DFT results

1. C1 Hf1 W1 Zr1 (#187), under uniaxial strain of -2% in the [0001] direction: DFT (PBEsol) volume 15.9 Å³ per atom
2. Al3 Ga3 P5 Sb1 (#156), constrained to the Ga₃Al₃As₅Sb lattice: DFT (PBE) ⟨d_NN⟩ 2.489 Å, average distance from the P site to its 4 nearest neighbors 2.494 Å
3. Al1 In1 N2 (#156), under uniaxial strain of -1.5% in the [0001] direction: DFT (PBEsol) wavenumber of the lowest-lying optical phonon at the Brillouin zone centre (negative if imaginary) 143.9 cm⁻¹
4. Hf3 N4 Ti1 (#65), -2% (100) biaxial strain: DFT (PBE) volume 10.9 Å³ per atom
5. Co1 Mn1 Ni3 Pt3 (#115): DFT-LDA total magnetic moment per atom 1.00 μB per atom
6. WMoS4 (P-6m2), -1.2% uniaxial strain along [11-20]: revPBE calculated electronic band gap 0.84 eV; vs measured: unstrained WMoS4 (alloy, P63/mmc): band gap = 1.4 eV (photoluminescence at ambient conditions)
7. C1 Ge1 Pb2 (#156): PET-MAD-S 1.6 (machine-learned potential) volume 25.3 Å³ per atom
8. Bi2 Li1 Nb1 O6 (#6), +1% (010) biaxial strain: DFT (PBEsol) hole effective mass (harmonic mean over directions) 2.597 m_0, ΔE vs. the undeformed cell 0.126 meV atom⁻¹, average in-plane stress (tensile positive) 0.405 GPa